DFT results

- Ba3CsI6 (P2_1/m): r2SCAN+rVV10 largest atomic moment 0.10 μB, magnetisation 0.00 T
- IrLaO4 (P2_1/c): r2SCAN meta-GGA (remark: the magnetic order is undecided) largest atomic moment 0.80 μB, magnetisation 0.00 T, size of the spin polarisation at Fermi level 0.00 %
- Li2GdScNb20O32 (P1): r2SCAN meta-GGA (remark: the magnetic order is undecided) largest atomic moment 6.86 μB, magnetisation 0.11 T, lead of parallel spins over the best other order 0.0 meV per magnetic atom
- TaCrO4 (I4_1md): HSE06 hybrid DFT (remark: the magnetic order is undecided) largest atomic moment 2.46 μB, magnetisation 0.00 T, lead of parallel spins over the best other order -1 meV per magnetic atom
- Zr6Sc6Sr2BaSb6S3 (Pmmn): r2SCAN meta-GGA (remark: the magnetic order is undecided) largest atomic moment 0.20 μB, magnetisation 0.00 T, size of the spin polarisation at Fermi level 0.00 %, lead of parallel spins over the best other order 0.0 meV per magnetic atom
- Os3YNaSi3 (P4/nmm): r2SCAN meta-GGA (remark: the magnetic order is undecided) largest atomic moment 0.06 μB, magnetisation 0.02 T, size of the spin polarisation at Fermi level 15 %, lead of parallel spins over the best other order 3 meV per magnetic atom
- Al7InMn3PbTe16 (P1): HSE06 hybrid DFT largest atomic moment 4.52 μB, magnetisation 0.00 T
- CrScMgS4 (Imma): r2SCAN meta-GGA largest atomic moment 2.79 μB, magnetisation 0.00 T, lead of parallel spins over the best other order -5 meV per magnetic atom
- WInO3 (Fd-3m): r2SCAN meta-GGA largest atomic moment 0.38 μB, magnetisation 0.13 T, size of the spin polarisation at Fermi level 86 %, lead of parallel spins over the best other order 6.8 meV per magnetic atom
- Sr8CoMn7Se8O48 (P312): r2SCAN+U (remark: the magnetic order is undecided) largest atomic moment 2.58 μB, magnetisation 0.05 T, lead of parallel spins over the best other order -1 meV per magnetic atom
- NiAgO2 (Pnma): r2SCAN meta-GGA largest atomic moment 0.77 μB, magnetisation 0.00 T, lead of parallel spins over the best other order -8 meV per magnetic atom; vs experimental value: NiAgO2 (2H hexagonal, charge-ordered sqrt3 x sqrt3 cell, P6322): ordered moment = 1.522 μB (for Ni, 4 K, neutron powder diffraction)
- VAlLaSrO6 (I-4): HSE06 hybrid DFT largest atomic moment 0.76 μB, magnetisation 0.00 T, lead of parallel spins over the best other order -5 meV per magnetic atom
- Bi4NaS7 (R-3m): r2SCAN+rVV10 (remark: the magnetic order is undecided) largest atomic moment 0.18 μB, magnetisation 0.03 T, size of the spin polarisation at Fermi level 28 %, lead of parallel spins over the best other order 0.0 meV per magnetic atom
- V2O(BO3) (Pnma): r2SCAN meta-GGA largest atomic moment 1.82 μB, magnetisation 0.00 T, size of the spin polarisation at Fermi level 0.00 %, lead of parallel spins over the best other order -43 meV per magnetic atom
- FeB3 (P2_1/m): r2SCAN meta-GGA largest atomic moment 0.74 μB, magnetisation 0.00 T, size of the spin polarisation at Fermi level 0.00 %, lead of parallel spins over the best other order -21 meV per magnetic atom
- cubic spinel V2MgO4: r2SCAN meta-GGA (remark: the magnetic order is undecided) largest atomic moment 1.47 μB, magnetisation 0.00 T; vs experimental value: ordered moment = 0.47 μB (for V, the component along c, at a low temperature, by neutron diffraction, on a single crystal)